Calculated properties

At the DFT (LDA) level, Co9PtNi2 (P4/mmm) shows a magnetic moment of 1.34 Bohr magnetons per atom.

According to DFT (LDA), WSnTe4 (P3m1, No. 156) (remark: doubtful: it includes the strain energy of another functional's geometry) has a formation energy from the elements of 0.12 eV atom⁻¹.

According to WC, InAuO (P4/mmm, No. 123) has an average DOS within approximately ±0.2 eV of the Fermi level of 0.344 states/eV per atom.

At the PET-OMAD-S+D3(BJ) (machine-learned potential) level, Ga2AlP3 (I-4m2) (on the lattice of Ga2AlAs3) shows a G_Hill of 42.12 GPa, an aggregate Young's modulus Y (VRH) of 98.84 GPa, an elastic constant C11 of 113.1 GPa, an elastic constant C12 of 8.00 GPa, an elastic constant C13 of 30.09 GPa and an elastic constant C33 of 91.44 GPa.

At the DFT-r2SCAN level, TiWNi2Si4 (P2/m) shows an average DOS within approximately ±0.2 eV of the Fermi level of 0.425 states/eV per atom.

At the DFT-PBEsol level, InGaAl2P4 (P3m1) shows an average electron effective mass of 0.16 m0.

At the MACE-MPA-0 (machine-learned potential) level, rock-salt AgCl (biaxial ε∥ = +1.5%, (110) plane) shows a strain energy of 0.858 meV atom⁻¹ and a mean in-plane stress (negative in compression) of 0.415 GPa.

At the rigid-ion Morse (force field) level, stishovite (SiO2) (at p = 5 GPa) shows an elastic constant C44 of 142.6 GPa. Measurements on SiO2 (stishovite (rutile structure), P42/mnm) at ambient pressure find a C44 of 252 GPa (298 K).

According to HSE06@PBE, ordered In0.75Al0.25N (Pm, No. 6) has a calculated band gap of 1.35 eV.

At the rSCAN level, zinc-blende InSb (F-43m, No. 216) (+2% axial strain in the [110] direction) (remark: doubtful: the gap is so narrow that the bands may be crossed or inverted) shows a calculated Eg (direct) of 0.050 eV. When unstrained InSb (ZnS type, F-43m) is measured, the band gap is 0.17 eV (298 K).

According to DFT (LDA), 1T-PtTe2 has an average volume per atom of 24.2 Å³ per atom. Experiment gives PtTe2 (P-3m1) a volume of 24.43 Å³/atom (diffraction).

At the DFT-PBE level, Hf2Ni2GeSi3 (Pm, No. 6) (+2% axial strain in the [100] direction) shows a unit cell dimension a of 5.639 angstrom, a cell length b of 3.667 angstrom, a cell length c of 6.377 angstrom, a ρ of 7.950 g/cm³, a mean NN distance of 2.435 angstrom and a shortest Si nearest-neighbour distance of 2.297 angstrom.

At the PET-OMat-S (machine-learned potential) level, HfTaPd2Si4 (Pm, No. 6) (biaxial ε∥ = +1%, (100) plane) shows a strain energy of 1.876 meV atom⁻¹ and a mean in-plane stress (negative in compression) of 1.696 GPa.

At the DFT-PBEsol level, NaCdC12 (P6/mmm) shows a ρ of 2.571 g/cm³, a mean NN distance of 1.680 angstrom, a unit cell dimension a of 4.289 angstrom and a mean distance between the sodium site and the 12 closest atoms of 2.680 angstrom.

At the r2SCAN+D4 level, Ga2AlP2As (P3m1, No. 156) shows a hole conductivity effective mass (directional harmonic mean) of 0.224 m0.

At the EAM (force field) level, FePtNi2 (Pmma) (+3% biaxial strain in the (100) plane) shows an average volume per atom of 12.1 Å³ per atom.

According to DFT-PBE, Ge2HfN4 (P21/m, No. 11) has a mean distance between the hafnium site and the 4 closest atoms of 2.062 angstrom.

According to RPBE, Pt2Ni2Ga3Al3 (Pm) (+3% biaxial strain in the (001) plane) has an average volume per atom of 16.4 Å³ per atom.

According to DFT-r2SCAN, SnPbSeTe (P4/mmm, No. 123) (-1.5% axial strain in the [001] direction) has an average volume per atom of 30.9 Å³ per atom.

At the MACE-MPA-0 (machine-learned potential) level, Ge2ZrNbO6 (Pmm2, No. 25) shows an average volume per atom of 14.4 Å³ per atom.

At the DFT-PBEsol level, TaWC2 (P4/mmm, No. 123) (biaxial ε∥ = -0.75%, (001) plane) (remark: doubtful) shows a strain energy of 3.636 meV atom⁻¹.

At the Stillinger-Weber (force field) level, Cd7ZnS4Te4 (R3m, No. 160) shows a G_Hill of 25.19 GPa, an aggregate Young's modulus Y (VRH) of 65.20 GPa, an elastic constant C11 of 84.53 GPa, an elastic constant C12 of 34.54 GPa, an elastic constant C13 of 34.74 GPa and an elastic constant C33 of 98.90 GPa.

According to TPSS, fcc Ir (Fm-3m) has a bulk modulus B0 of 369 GPa. Experiment gives it a bulk modulus of 370 GPa (fcc).

According to DFT-PBEsol, CdNi2O4 (Fd-3m) (on the lattice of ZnNi2O4) (remark: doubtful: the average over energy may be far from the value at the Fermi level itself, and can even change the other way) has an average DOS within approximately ±0.4 eV of the Fermi level of 0.533 states/eV per atom and a spin polarisation near the Fermi level of 73.27 %.

According to MACE-MPA-0 (machine-learned potential), NbP (P-6m2, No. 187) (remark: without LO-TO splitting) has a highest phonon wavenumber at q = 0 (without LO–TO splitting) of 260 1/cm. Experimentally, NbP (I41md) has a highest zone-centre phonon of 391 cm⁻¹ (single crystal, Raman at room temperature).

According to DFT-PBEsol, B2 MgTl (Pm-3m) (+0.75% biaxial strain in the (001) plane) has an average DOS within approximately ±0.2 eV of the Fermi level of 0.383 states/eV per atom, a mean magnitude of the group velocity on the Fermi surface of 12.91 10⁵ m/s, a strain energy of 0.615 meV atom⁻¹ and a mean in-plane stress (negative in compression) of 0.519 GPa.

According to PET-OMat-S (machine-learned potential), Zn2SnGeN4 (Pc) (-1% biaxial strain in the (010) plane) has an average volume per atom of 12.7 Å³ per atom.

At the DFT (LDA) level, a free-standing 2D crystal of ordered W0.5Mo0.5O3 (biaxial strain ε∥ = +1.6%) shows a hole conductivity effective mass (directional harmonic mean) of 1.205 m0.

At the DFT-PBE level, a free-standing 2D crystal of Hf3S4Se2 (biaxial strain ε∥ = -1.5%) shows a calculated band gap of 0.73 eV.

At the DFT-PBEsol level, SrSnZr2O6 (Pmm2, No. 25) shows an average volume per atom of 14.2 Å³ per atom.

According to DFT-PBEsol, CaMn2P2 (P-3m1, No. 164) (magnetic moments reversed on every other (11-20) plane) has an average DOS within approximately ±0.4 eV of the Fermi level of 0.921 states/eV per atom, a maximum spin magnetic moment on a single atom of 1.564 μB and a total energy relative to the ferromagnetically initialized calculation of 57.73 meV per Mn atom.

At the DFT-PBEsol level, Al3GaAs4 (P-43m) (-2.25% biaxial strain in the (111) plane, other dimensions held) (remark: doubtful) shows an average high-frequency dielectric constant of 10.21.